Simulation summary

[DFT (PBEsol)] K3TaSeTe3 in Cm, Cm order with 44% unlike pairs: electron band mass = 0.97 mₑ
[HSE06 hybrid DFT] Pt3Te2 in R32: density of states within about 0.2 eV of the Fermi energy = 0.251 states/eV per atom
[r²SCAN+D3(BJ)] C4H7N3S2 in P2_1/c: formation energy = 0.0 eV per atom
[r2SCAN meta-GGA] ordered ZrSi0.5Ge1.5 in C2, on the lattice of Ti2SiGe3: average distance from each atom to its closest neighbor = 2.587 angstrom, average of the 10 shortest interatomic distances from the Zr site = 2.764 angstrom
[PBEsol+DMFT] FePt2Pd in Pmmm: maximum dynamically screened moment of a d shell in the paramagnetic state = 2.733 Bohr magnetons, highest instantaneous on-site magnetic moment of the d electrons = 2.920 Bohr magnetons
[HSE06 hybrid DFT] Cr2FeCo9N3 in P-3m1: theoretical bandgap energy = 0.0 eV
[r2SCAN meta-GGA] Mg3ZnTi2Si2O12 in P1: volumetric mass density = 3.673 g/cm3, average distance from each atom to its closest neighbor = 1.774 angstrom, lattice constant a = 5.169 angstrom, cell parameter along the b axis = 6.582 angstrom, unit cell dimension c = 6.605 angstrom, average of the 4 shortest interatomic distances from the Ti site = 1.822 angstrom
[PET-OMat-S (machine-learned potential)] hcp aluminum, +0.8% uniaxial strain along [0001]: V/N = 17 Å3/atom; vs experiment: unstrained Al (Fm-3m): volume = 16.60 Å³/atom (diffraction)